First-principles data

[r2SCAN] cubic La12Co6Cu (space group Im-3): electrons per atom (filled shells, Cu 3d) = 9.8, band centre from the Fermi level (filled shells, Cu 3d) = -2.38 eV
[r2SCAN + SOC] monoclinic Li5AgS3 (space group C2/c): valence spin splitting = 0.00 meV, valence spin splitting coefficient α = 0.00 eV Å, conduction spin splitting = 0.00 meV, conduction spin splitting coefficient α = 0.00 eV Å
[HSE06] cubic Cu6IO8Br (space group Fm-3m): calculated band gap = 2.82 eV
[r2SCAN] monoclinic Pt2Au2Zn3 (space group C2/m): permittivity at 633 nm (ε1) = -6.4, permittivity at 633 nm (ε2) = 15
[r2SCAN+U] monoclinic NiMnP2O7 (space group C2): quadrupole coupling size (Mn) = 56.9 MHz, highest NQR line (Mn) = 16.9 MHz, field gradient Vzz (P) = 6.30 ×10²¹ V/m², field gradient's asymmetry (P) = 0.10
[r2SCAN] CoPt2 (space group Cm): net magnetic moment = 0.96 μB/atom
[r2SCAN] orthorhombic YCu2Zn (space group Pnma): unscreened plasma energy of free electrons = 4.24 eV, least unscreened plasma energy over polarisations = 2.61 eV, lowest plasmon = 13.08 eV, plasmonic quality −ε1/ε2 at 633 nm = 0.30, sunlight absorbed by an opaque piece = 36 %, daylight through a 10 nm film = 26 %
[r2SCAN] orthorhombic Ca2Mg5Ag5 (space group Pmmm): shear modulus = 22.9 GPa, Young's modulus = 59.7 GPa, Poisson ratio = 0.30, density = 4.60 g/cm³, hydrostatic bulk modulus = 49.2 GPa, universal anisotropy index = 0.18
[r2SCAN] tetragonal Mg4PdAu5 (space group P4/mmm): states at Fermi level with spin-orbit coupling = 0.31 per eV per atom
[r2SCAN+rVV10] tetragonal EuYb2SbBr3 (space group P4/mmm): sunlight absorbed by an opaque piece = 80 %, daylight through a 10 nm film = 70 %, width of hyperbolic range = 0.00 eV, mean interband ε2 from 800 to 2500 nm = 4.5
[r2SCAN] tetragonal Sr2CoAsN (space group P4/mmm): permittivity at 633 nm (ε1) = 6.3, permittivity at 633 nm (ε2) = 7.1
[r2SCAN] tetragonal NpPd2Ge2 (space group I4/mmm): electrons per atom (filled shells, Ge 4s) = 1.3, band centre from the Fermi level (filled shells, Ge 4s) = -9.16 eV, electrons per atom (filled shells, Ge 4p) = 2.8, band centre from the Fermi level (filled shells, Ge 4p) = -3.34 eV
[HSE06] rhombohedral scandium iodate (space group R-3): calculated band gap = 5.27 eV; vs observed: Sc(IO3)3 (P63): band gap = 4.52 eV (UV-vis-NIR optical absorption edge)
[r2SCAN] monoclinic FePt3Zn (space group C2/c): volume = 14.4 Å³/atom
[r2SCAN+rVV10 shifted to the HSE06 gap] BaYAuTe3 (space group Cmcm): refractive index at 589 nm (along a) = 3.45, refractive index at 589 nm (along b) = 3.43, refractive index at 589 nm (along c) = 3.54
[r2SCAN] orthorhombic TiNi6Al6 (space group Immm): states at the Fermi level per eV per atom of its element (Ti 3d) = 1.30, states at the Fermi level per eV per atom of its element (Ni 3d) = 0.52, states at the Fermi level per eV per atom of its element (Al 3p) = 0.29
[r2SCAN] orthorhombic MgRh6Al5 (space group Immm): unscreened plasma energy of free electrons = 4.53 eV, least unscreened plasma energy over polarisations = 4.41 eV, lowest plasmon = 19.50 eV, sunlight absorbed by an opaque piece = 46 %, daylight through a 10 nm film = 27 %, width of hyperbolic range = 0.00 eV
[r2SCAN] tetragonal Sc2MgCBi (space group P4/mmm): reflectance (450 nm) = 45 %, reflectance (550 nm) = 42 %, reflectance (633 nm) = 40 %, reflectance (650 nm) = 40 %
[r2SCAN+rVV10] tetragonal La2RhAgBi4 (space group P-4m2): wavelength (dip in reflectance) = 480 nm, reflectance (dip in reflectance) = 42 %
[r2SCAN+rVV10] monoclinic SrBiSe3 (space group C2/m): elastic constant (C11) = 46.3 GPa, elastic constant (C12) = 20.0 GPa, elastic constant (C13) = 17.7 GPa, elastic constant (C22) = 100 GPa, elastic constant (C23) = 26.0 GPa, elastic constant (C33) = 49.5 GPa
[r2SCAN] La5Ir2O12 (space group C2/m): electron mass (normal to the bc plane) = 29 m_e, electron mass (along b) = 45 m_e
[r2SCAN] Li3Dy2HoSe6 (space group C2/m): hole mass (normal to the ab plane) = 0.35 m_e, hole mass (along a) = 1.8 m_e, hole mass (along b) = 1.8 m_e
[r2SCAN] AuInGa4 (space group C2/m): states at the Fermi level = 0.38 per eV per atom
[r2SCAN+U] monoclinic KWO(P2O7) (space group P21/c): bulk over shear modulus = 1.68, longitudinal sound speed = 4.21 km/s, transverse sound speed = 2.42 km/s, mean sound speed = 2.69 km/s, Debye temperature = 329 K, minimum lattice thermal conductivity = 0.85 W/(m K)
[r2SCAN] hexagonal IrPtZn4Si2 (space group P-6m2): mean Bader basin volume (Ir) = 22.5 Å³, mean Bader basin volume (Pt) = 22.6 Å³, mean Bader basin volume (Zn) = 12.3 Å³, mean Bader basin volume (Si) = 12.2 Å³
[r2SCAN] orthorhombic Ta6NbRu5 (space group Immm): calculated band gap with spin-orbit coupling = 0.00 eV
[r2SCAN] cubic Laves phase NbCr2: permittivity at 633 nm (ε1) = 8.2, permittivity at 633 nm (ε2) = 48
[r2SCAN] La3Co2Sn3 (space group C2/m): resistivity times mean free path along worst axis = 58.7 ×10⁻¹⁶ Ω m²
[r2SCAN+rVV10 shifted to the HSE06 gap] RbKNiH6 (space group P3m1): refractive index at long wavelengths = 1.80, electronic permittivity = 3.22, refractive index at 589 nm = 1.85, birefringence at long wavelengths = 0.038, birefringence at 589 nm = 0.048, Abbe number = 18
[r2SCAN] hexagonal ZrTc2 (space group P63/mmc): electrons per atom (filled shells, Zr 4d) = 2.9, band centre from the Fermi level (filled shells, Zr 4d) = -2.27 eV, electrons per atom (filled shells, Tc 4d) = 6.1, band centre from the Fermi level (filled shells, Tc 4d) = -2.75 eV
[r2SCAN] NaWO2(PO4) (space group P21/c): distance to the next valence band = 0.00 eV
[r2SCAN] rhombohedral Bi3Mg2Nb3O14 (space group R-3m): mean Bader charge (Bi) = 2.03 e, mean Bader charge (Mg) = 1.78 e, mean Bader charge (Nb) = 2.91 e, mean Bader charge (O) = -1.31 e